Compound	Symmetry	System	Method	Remark	Theoretical smallest direct gap [eV]	measured
W4S5Se3	P3m1	-	LDA	-	0.573	-
MgAl2O4 spinel	Fd-3m	-3% uniaxial strain along [111]	WC	-	5.234	-
Ca3S2Se	P-3m1	-	r2SCANh	-	3.976	-
MgTe	Fm-3m	at 0.5 GPa	GW (G0W0 from r2SCAN)	-	3.478	MgTe (F-43m) at ambient pressure: band gap 3.5 eV (quoted in the Experimental column of Table 1)
Al5PAsSb3	Imm2	at 3 GPa	DSH	-	1.684	-
CdZn2Se3	P31m	-	HSE	-	1.998	-
LiO	P-6m2	at 12 GPa	Hartree-Fock	-	14.93	LiO (P63/mmc) at ambient pressure: optical gap 3.0 eV (powder, 295 K, UV/Vis diffuse reflectance)
Cu2HgSnSe2Te2	Fmm2	-0.5% uniaxial strain along [010]	HSE	doubtful	0.236	-
SnCdS2	C2	on the lattice of SnHgS2	PBEsol+SOC	-	1.067	-
SnSi7	Cm	-	r2SCAN0	-	1.894	-
Mg3HgS4	Cmmm	-	r²SCAN	-	0.622	-
PNO	Cc	-	rVV10	-	5.623	-